First-principles data

With PBEsol+D3, we obtain for the barium oxide BaO in P4/nmm, tetragonal a calculated band gap of 3.2 eV. In the lab, BaO (phase not stated) shows a band gap of 3.98 eV (2 K, direct, at X).
With HISS, we obtain for intermetallic W$_6$Ag in R$\bar{3}$, rhombohedral a calculated band gap of 0.0 eV.
Calculations on the (1 1 0) surface plane of hafnium indium boride Hf$_2$InB$_2$ in Cmmm, orthorhombic (thickness t = 12.1 Å) with HSE06 yield a calculated band gap of 0.0 eV.
Calculations on the (10-10) surface of ScGaN2 in R-3m (5.4 Å film) with HSE06 yield a calculated band gap of 1.8 eV.
Calculations on the intermetallic VAu$_8$(0 0 1) surface in I4/mmm, tetragonal (thickness t = 8.0 Å) with HSE12s (remark: not the ground state) yield a calculated band gap of 0.0 eV.
With vdW-DF2, we obtain for the Ga$_3$B$_2$P$_3$Sb$_2$(11$\bar{2}$0) surface in R3m, rhombohedral (thickness t = 3.8 Å) a calculated band gap of 1.2 eV.
With rVV10, we obtain for a 2D sheet of BaPb$_2$C$_2$O$_6$F$_2$ in R$\bar{3}$m, rhombohedral (3-layer) a calculated band gap of 3.7 eV.
With r2SCAN, we obtain for the hcp Ti(10$\bar{1}$1) surface (thickness t = 11.0 Å) a calculated band gap of 0.0 eV. Experimentally, bulk Ti (P63/mmc) has a band gap of 0 eV (a metal, no gap).
With r2SCANh, we obtain for CaTlSBr in R3m, rhombohedral a calculated band gap of 3.2 eV.
Calculations on the (110) surface of Co4NiAl5 in P4/mmm (8.0 Å film) with SG4 yield a calculated band gap of 0.0 eV.
With HSE06, we obtain for the (10-11) surface of Ta6Co7 in R-3m (8.2 Å film) a calculated band gap of 0.0 eV.
Calculations on a (001)-oriented film of GeO$_2$ (~10 Å thick) with HISS yield a calculated band gap of 5.4 eV.
Calculations on Ge2BiNbO6 in P1 with HSE06 yield a calculated band gap of 2.9 eV.
Calculations on a (001)-oriented film of intermetallic RhPt$_2$Bi$_4$ (thickness t ≈ 12 Å (ordered-cell indices)) with HSE06 yield a calculated band gap of 0.0 eV.
With HSE06, we obtain for the (001) surface of AuAg6Zn2 in C2/m (9.5 Å film) a calculated band gap of 0.0 eV.
Calculations on the intermetallic FeCoPt$_2$(1 0 0) surface in I4/mmm, tetragonal (thickness t = 5.7 Å) with HSE06 yield a calculated band gap of 0.0 eV.
With PBEsol+DMFT, we obtain for intermetallic MnAu$_6$Cd$_2$ in C2/m, monoclinic (remark: not the ground state) a calculated band gap of 0.0 eV.
With HSEsol, we obtain for a 2D sheet of magnesium tin oxide MgSn$_3$O$_4$ in I4mm, tetragonal (1 monolayer) a calculated band gap of 1.7 eV.
With HSE06, we obtain for the (10$\bar{1}$0) surface plane of magnesium lead selenide MgPb$_2$Se$_3$ in P$\bar{3}$m1, trigonal (thickness t = 7.2 Å) a calculated band gap of 1.6 eV.
Calculations on Ca₂AgN in No. 63 with PBEsol yield a calculated band gap of 0.0 eV.
With HSE06, we obtain for intermetallic MnCuIn$_2$ in P4/mmm, tetragonal (remark: doubtful: it relaxed to a cell whose proportions differ from the given one's by over 8%) a calculated band gap of 0.0 eV.
With optB88-vdW, we obtain for intermetallic Pd$_2$Au$_2$Cu in C2/m, monoclinic a calculated band gap of 0.0 eV.
Calculations on a 2D sheet of CrSCl in P3m1, trigonal (1 monolayer) with GW (G0W0 from r2SCAN) yield a calculated band gap of 3.6 eV.
With HSE06, we obtain for a 2D sheet of SnZnSeTe in P6$_3$mc, hexagonal (2-layer) a calculated band gap of 0.9 eV.